- MgO9Os2Sr3 (P-3m1): r2SCAN calculated band gap 1.17 eV
- AuSb5 (C2/m): r²SCAN+rVV10 calculated band gap 0.00 eV
- Ru4Ti5V (P4/mmm): r2SCAN calculated band gap 0.00 eV
- CrMoF6 (R-3): HSE06 calculated band gap 3.20 eV
- Al2Ca3Pd2 (Pbcm): r2SCAN calculated band gap 0.00 eV
- As2Te5 (C2/m): r²SCAN+rVV10 calculated band gap 0.00 eV
- CaIrO6Sn (P-31c): HSE06 calculated band gap 1.83 eV
- AgF4Fe (Cmcm): HSE06 calculated band gap 3.35 eV
- O6Sr2TaV (P21/c): HSE06 calculated band gap 2.32 eV
- V2PTe2 (R-3m): HSE06 calculated band gap 0.00 eV
- Sc5SbSe5 (C2/m): HSE06 calculated band gap 0.00 eV
- CaF5Pd (Immm): HSE06 calculated band gap 2.18 eV
- O4SbTa (Pc): HSE06 calculated band gap 3.51 eV [experiment: O4SbTa (Pna21): band gap = 3.7 eV (powder, diffuse reflectance)]
- Sr2PdAs3 (Fmmm): HSE06 calculated band gap 0.00 eV
- CdGeHfO5 (C2/c): HSE06 calculated band gap 4.20 eV
- C11H9Cl2NO6 (P-1): HSE06 calculated band gap 2.29 eV
- Sr2Ir4Ge3Sb (P-4m2): r2SCAN calculated band gap 0.00 eV
- CuPd5Ti6 (Immm): r2SCAN calculated band gap 0.00 eV
- SrMgSb2 (Pnma): HSE06 calculated band gap 0.00 eV
- MnTe5Zn4 (Cm): HSE06 calculated band gap 2.49 eV
- TlMgMnCl6 (P-3): HSE06 calculated band gap 1.56 eV
- BaYIO6 (P312): HSE06 calculated band gap 4.17 eV
- BrO3RbU (P21/m): r2SCAN calculated band gap 2.11 eV
- RuSc2Sn2 (C2/m): HSE06 calculated band gap 0.00 eV